Computed values

BiTiO3Br (C2/m); r²SCAN+rVV10; volume 16.9 Å³/atom
alpha-MoSi₂ (I4/mmm, no. 139); r²SCAN+rVV10; volume 13.3 Å³/atom [experiment: volume 13.42 Å³/atom (diffraction)]
TaHSe (R3̄m, no. 166); rev-vdW-DF2; volume 14.6 Å³/atom
titanium sulfide TiS₃ (P2₁/m, no. 11); r²SCAN+D4; volume 18.7 Å³/atom [experiment: volume 18.12 Å³/atom (293 K, diffraction)]
LuAg₄Ir₃(SO₄)₈ (C2/m, no. 12); HSE06; volume 13.6 Å³/atom
hafnium nickel phosphide HfNi₄P₂ (P4₂/mnm, no. 136); r²SCAN; volume 11.9 Å³/atom
ScMn₂Al₅ intermetallic (I4/mmm, no. 139); PBEsol; volume 14.8 Å³/atom
Li₃W₄O₄(PO₄)₅ (Cc, no. 9); r²SCAN+U; volume 13.2 Å³/atom